Calculated properties

With r²SCAN, we obtain for V5CrPd2 (space group P-4m2, tetragonal) (remark: doubtful: the cells may be in different spin or electronic states, so their differences needn't come from the stated change) a density of states N(E) averaged over approximately EF ± 0.4 eV of 0.987 states/eV per atom and a mixing enthalpy with respect to Pm-3n Cr3Pd and Pm-3n V3Pd of -73.01 meV atom⁻¹.

As measured, undoped GeBi4Te7 (layered, alternating Bi2Te3 quintuple and GeBi2Te4 septuple layers, PbBi4Te7 type, P-3m1) has a band gap of 0.17 eV (single crystal, 23 K, ARPES). Calculations on P substituting for Te (site 3 of 4) in GeBi4Te7 (space group P-3m1) (1 in 21) with rVV10 yield a computed largest spacing between adjacent energy levels near the Fermi level of 0.334 eV and a computed energy gap between occupied and unoccupied states of 0.000 eV.

With r2SCAN+rVV10, we obtain for Sc4Cu4PO7 (space group P-6m2, hexagonal) (middle pair) (remark: doubtful: it includes the strain energy of another functional's geometry) a defect–defect interaction energy (negative if attractive) of 2.786 eV.

With HSE06, we obtain for an iridium substitutional on niobium in La3NbO7 (space group Cmcm, orthorhombic) (1 in 4) an a of 11.11 angstrom, a cell parameter along the b axis of 7.616 angstrom, a c-axis lattice parameter of 7.735 angstrom, an average nearest-neighbor distance at the 6-coordinate dopant site of 1.964 angstrom and a relative change in volume per atom of -0.130 %.

With HSE06, we obtain for TiTaW4 (space group Cmmm, orthorhombic) (remark: doubtful: it includes the strain energy of another functional's geometry) a formation energy from the elements of -0.07 eV atom⁻¹.

With r²SCAN, we obtain for a neutral bismuth vacancy defect in Ga2PBi (space group I-42d, tetragonal) (32-atom cell, from the pure elements) a defect formation energy of 2.61 eV.

With r²SCAN, we obtain for AlIn3SbTe3 (space group Immm, orthorhombic) (remark: doubtful: the cell and its end members may not have kept one structure) a mixing enthalpy with respect to I4/mmm In4SbTe3 and I4/mmm Al4SbTe3 of 15.72 meV atom⁻¹.

With r2SCAN+D3(BJ), we obtain for a 2D form of SbSe2 (space group C2/m, monoclinic) (1 layer) a directionally averaged hole effective mass (harmonic mean) of 0.310 m_e.

With r2SCAN+SOC, we obtain for Ca3Mg3Pd5AuGa6 (space group C2/m) (close pair) a density of states N(E) averaged over approximately EF ± 0.4 eV of 0.381 states/eV per atom.

With r²SCAN, we obtain for a palladium substitutional on cobalt in L21 FeCo2Ge (1 in 16) a spin polarization ratio near the Fermi energy of -29.23 %, a net μ_spin per cell of 48.8 μB and a highest spin moment of any atom of 3.193 μB.

Calculations on a (110)-oriented surface of NiCu4 (space group I4/m, tetragonal) (11.9 Å film) with PBEsol yield a density of states N(E) averaged over approximately EF ± 0.2 eV of 0.430 states/eV per atom.

Calculations on a (010)-oriented surface of La6PAs5 (space group C2/m, monoclinic) (6.5 Å film) with r²SCAN yield a vacuum work function of 3.42 eV.

Calculations on a bismuth substitutional on tellurium in Pb2SnSe2Te (space group P-3m1, trigonal) (1 in 4) with PBEsol (remark: doubtful) yield an energy of substitution of 1.32 eV.

Calculations on NbW3S8 (space group Pm, monoclinic) with v2-sregTM yield a density of states N(E) averaged over approximately EF ± 0.4 eV of 0.277 states/eV per atom.

Calculations on a (110)-oriented surface of TiCoNiZn (space group F-43m, cubic) (6.1 Å film) with HISS (remark: doubtful: it includes the strain energy of another functional's geometry) yield a surface energy per unit area of 2.19 J m-2.

Calculations on a (100)-oriented surface of Fe7Ir (space group I4/mmm, tetragonal) (10.1 Å film) with r2SCAN+rVV10 yield a density of states N(E) averaged over approximately EF ± 0.2 eV of 0.693 states/eV per atom, a spin polarization ratio near the Fermi energy of -60.69 % and a highest spin moment of any atom of 3.107 μB.

Calculations on a gallium substitutional on germanium in YTaGe (space group P4/nmm, tetragonal) (1 in 8) with PET-MAD-S 1.6 (machine-learned potential) yield an energy of substitution of 0.64 eV.

Calculations on a (110)-oriented surface of ordered Ba0.5Ca1.5Ge (space group Pmc2_1, orthorhombic) (13.0 Å film) with rev-vdW-DF2 yield an electron affinity (EA) of 2.41 eV.

Calculations on platinum (space group I4/mmm, tetragonal) with PBEsol yield a density of states N(E) averaged over approximately EF ± 0.4 eV of 1.488 states/eV per atom.

Calculations on a (11-20)-oriented surface of NiAuSnSb (space group P3m1, trigonal) (4.1 Å film) with HSE06 yield a computed energy band gap of 0.00 eV.

With r²SCAN, we obtain for the (10-10) surface of Pd6AlSn2 (space group P-62m) (12.1 Å film) an avg. NN distance rNN of 2.565 angstrom, an extent of the slab's atomic coordinates along the surface normal of 10.33 angstrom and a shortest interatomic distance of 2.462 angstrom.

With r2SCAN+SOC, we obtain for a neutral zirconium vacancy defect in MgZrPdCu (space group F-43m, cubic) (32-atom cell, from the pure elements) (remark: doubtful: it includes the strain energy of another functional's geometry) a defect formation energy of 2.75 eV.

Experiment gives AgInTe2 (I-42d) a = 6.44, c = 12.634 Å (experiment). With r²SCAN, we obtain for chalcopyrite silver indium telluride (remark: doubtful: the k-mesh, or the interpolation on it, may be too coarse) an a of 6.554 angstrom and a c-axis lattice parameter of 12.73 angstrom.

With r²SCAN, we obtain for Pb substituting for Mg in Mg2AuZn3 (space group R-3m) (12.5% Pb) (remark: doubtful) a density of states N(E) averaged over approximately EF ± 0.4 eV of 0.268 states/eV per atom.